Crystal & Space group & Method & V/N [Å^3/atom] & observed \\
\hline
orthorhombic AlGaMgO$_4$ & Imma & PBEsol & 10.0 & - \\
orthorhombic Ga$_2$AlAs$_3$ & Imm2 & PBEsol & 23.0 & - \\
orthorhombic NaMgP & Cmc2$_1$ & r2SCAN & 24.8 & - \\
trigonal InAl$_3$N$_4$ & P3m1 & PBEsol & 11.6 & - \\
trigonal MgHgZnS$_3$ & P3m1 & PET-OMAD-S+D3(BJ) (machine-learned potential) & 21.6 & - \\
triclinic Ga$_7$As$_2$P$_2$Sb$_3$ & P1 & PBEsol & 24.7 & - \\
cubic Cd$_4$Te$_3$S & P-43m & PBEsol & 31.7 & - \\
cubic FeNi$_3$ & Fm-3m & PBEsol & 10.7 & FeNi3 (Pm-3m): volume 11.14 Å³/atom (diffraction) \\
Ni2Cu5 & C2/m & PBEsol & 11.0 & - \\
monoclinic Sn$_2$PtS$_2$Se$_4$ & Cm & PET-OMat-S+D3(BJ) (machine-learned potential) & 22.6 & - \\
alpha-quartz SiO$_2$ & P3$_2$21 & MACE-MPA-0+D3(BJ) (machine-learned potential) & 12.6 & volume 12.58 Å³/atom (diffraction) \\
monoclinic Zr$_4$CN$_3$ & C2/m & PBEsol & 12.1 & - \\